Simulation summary

[r2SCAN+rVV10] lanthanum oxide iodide (LaOI) (P4/nmm, tetragonal): specific heat cv at 298 K = 0.241 kJ/(kg K)
[r2SCAN] AgAuP₃ (C2/m, monoclinic): frequency of the highest phonon mode = 483 1/cm, average phonon wavenumber = 225 1/cm, TD derived from the average phonon frequency = 432 K, largest phonon band gap = 16 1/cm, zero-point vibrational energy = 41.9 meV per atom, specific heat cv at 298 K = 0.275 kJ/(kg K)
[r2SCAN] γ-barium metaphosphate: total (electronic + ionic) dielectric constant = 7.3
[r2SCAN] CsVN2 (Fd-3m): root-mean-square displacement of Cs along one axis at 0 K = 0.044 Å, root-mean-square displacement of V along one axis at 0 K = 0.036 Å, root-mean-square displacement of N along one axis at 0 K = 0.065 Å
[r2SCAN] InGeIrO₆ (P-31c, trigonal): mean on-site interatomic force constant (IFC) for In = 187 N/m, mean on-site interatomic force constant (IFC) for Ge = 350 N/m, mean on-site interatomic force constant (IFC) for Ir = 722 N/m, mean on-site interatomic force constant (IFC) for O = 239 N/m
[r2SCAN+rVV10] Ba6Te3Se2S (C2/m), at 600 K: lattice thermal conductivity = 1.9 W/mK, isotopically pure lattice thermal conductivity = 1.9 W/mK, κL at 100 nm grain size = 1.5 W/mK, lattice contribution to the thermal diffusivity = 1.8 mm²/s, heat capacity at constant volume (Cv) = 1.06 MJ/(m³ K), anharmonic phonon linewidth as a percentage of phonon frequency (weighted by heat capacity) = 3.7
[r2SCAN] Mg₂ZnSe₂S (Cmc2₁, orthorhombic) (remark: signs depend on the cell's orientation): r42 = -0.27 pm/V, r23 = -0.26 pm/V, r13 = -0.22 pm/V, r51 = -0.20 pm/V, r33 = -0.05 pm/V
[r2SCAN] K₃Ca₂RuO₆ (C2/m, monoclinic), T/K = 600: median MFP of heat-carrying phonons = 13 nm, median speed of heat-carrying phonons = 3.3 km s⁻¹, median lifetime of the phonons responsible for heat conduction = 3.6 ps
[r2SCAN] NaBO2 (R-3c), at 300 K: median MFP of heat-carrying phonons = 4.1 nm, median speed of heat-carrying phonons = 2.6 km s⁻¹, median lifetime of the phonons responsible for heat conduction = 1.2 ps
[r2SCAN] Zn2VN3 (Cmc21), at 300 K: phonon frequency below which 50% of the heat is carried = 59 1/cm, phonon frequency below which 90% of the heat is carried = 109 1/cm
[r2SCAN] BaMg₂O₃ (Immm, orthorhombic), T/K = 300: phonon frequency at 50% of cumulative κ_lat (grain size 100 nm) = 208 1/cm, phonon frequency at 90% of cumulative κ_lat (grain size 100 nm) = 422 1/cm
[r2SCAN+rVV10] iodic anhydride (I₂O₅) (P2₁/c, monoclinic) (remark: without LO-TO splitting): highest Γ-point phonon frequency = 838 1/cm; vs measured: highest zone-centre phonon = 834 cm⁻¹ (Raman spectroscopy)
[r2SCAN+rVV10] ThNBr (P4/nmm): average Th vibrational frequency ωav = 124 1/cm, average N vibrational frequency ωav = 479 1/cm, average Br vibrational frequency ωav = 107 1/cm
[r2SCAN] RuAsP (Pmn2₁, orthorhombic), T/K = 600: median MFP of heat-carrying phonons = 37 nm, median speed of heat-carrying phonons = 3.5 km s⁻¹, median lifetime of the phonons responsible for heat conduction = 9.7 ps
[r2SCAN+rVV10] Ba2SrSnO (Imma) (remark: has imaginary modes; without LO-TO splitting): highest Γ-point phonon frequency = 322 1/cm
[r2SCAN] calcium metagermanate perovskite (Pnma, orthorhombic), T/K = 600: phonon frequency below which 50% of the heat is carried = 95 1/cm, phonon frequency below which 90% of the heat is carried = 354 1/cm
[r2SCAN] MgZnS2 (I-42d): highest polar LO phonon frequency = 408 1/cm
[r2SCAN+U] La2FeSbO7 (Imma), at 600 K: size of cubic forces relative to harmonic forces in per cent for classical thermal motion = 20, percent 4-phonon contribution to τ⁻¹ of heat-carrying phonons = 22, wave-like tunneling share of κL in percent = 39
[r2SCAN] Be₃Al₂Si₆O₁₈ beryl: mean atomic volume = 11.7 Å³/atom; vs measured: volume = 11.63 Å³/atom (diffraction)
[r2SCAN] silver gallate (AgGaO₂) (I-42d, tetragonal): highest polar LO phonon frequency = 730 1/cm
[r2SCAN] sodium iron arsenide (NaFeAs) (P4/nmm, tetragonal): magnetic moment per atom = 0.00 μB/atom
[r2SCAN] baria (BaO) (P6₃/mmc, hexagonal): total (electronic + ionic) dielectric constant = 37.5; vs measured: BaO (cubic): static permittivity = 34 (at 1 MHz)
[r2SCAN + spin-orbit coupling] double perovskite Sr₂ScSbO₆ (P2₁/c, monoclinic), p-type carriers: thermopower at 600 K for a doping level of 1e+18 cm⁻³ = 821 μV K⁻¹, thermopower at 600 K for a doping level of 1e+19 cm⁻³ = 622 μV K⁻¹, thermopower at 600 K for a doping level of 1e+20 cm⁻³ = 424 μV K⁻¹, thermopower at 600 K for a doping level of 1e+21 cm⁻³ = 228 μV K⁻¹
[r2SCAN] fergusonite-type neodymium orthotantalate: mean atomic volume = 13.3 Å³/atom; vs measured: volume = 13.12 Å³/atom (diffraction)